DFT results

MgPbHg2S4 [Cm] by HISS -> mean electron effective mass 0.21 m_e
As3In5P2 [Cm, #8], at 6 gigapascals by HSE06 -> volume 25.2 Å³/atom
hawleyite (CdS), +0.75% [111] uniaxial strain by PBEsol -> energy relative to the unstrained cell 0.291 meV/atom, uniaxial stress, positive in tension 0.517 GPa
NaMgBN2 [I-4m2] by PBEsol -> volume 14.8 Å³/atom
AuPS2 [Cm, #8], uniaxial [001] strain of +2.4%, laterally clamped by DD-RSH-CAM+SOC -> computed band gap 0.91 eV
LiNaSe3Zr [C2/m, #12] by PBEsol (remark: doubtful) -> static dielectric constant 29.0
Nb3TaTi2 [Cmmm, #65] by HSE06 -> computed band gap 0.00 eV
LaLu5WO12 [P1] by r²SCAN -> volume 13.3 Å³/atom
NbNiRuW [Pmmm, #47] by LDA (remark: doubtful: it includes the strain energy of another functional's geometry) -> formation energy -0.07 eV/atom
ZnMoN2 [P63/mmc] by AM05 -> bulk modulus 277 GPa
GeNi2Si5Sr2 [Amm2, #38], at 6 gigapascals by PBEsol (remark: without LO-TO splitting) -> highest zone-center phonon frequency 393 cm-1
A15 Nb3Rh, ε_biax = +0.75% in the (001) plane by PET-MAD-S 1.6 (machine-learned potential) -> lowest optical phonon at the zone centre (negative if imaginary) 116.5 cm⁻¹
Au2MgSnSr [I-4m2, #119] by PBEsol -> elastic constant C33 98.68 GPa, elastic constant C44 24.39 GPa, Drude plasma energy (mean over directions) 5.037 eV, Drude plasma energy (in the basal plane) 5.033 eV, Drude plasma energy (along c) 5.045 eV, resistivity times mean free path, ρλ (mean over directions) 13.20 10⁻¹⁶ Ω m²
otavite (CCdO3) by PBEsol -> volume 11.5 Å³/atom; vs expt.: volume 11.39 Å³/atom (diffraction)
Br6CaMn [C2, #5] by PBEsol+DMFT -> computed band gap 0.99 eV
zircon-type BiO4V, ε_biax = +1.5% in the (001) plane by HISS -> computed smallest direct gap 4.551 eV, energy relative to the unstrained cell 3.810 meV/atom, mean in-plane stress, positive in tension 2.776 GPa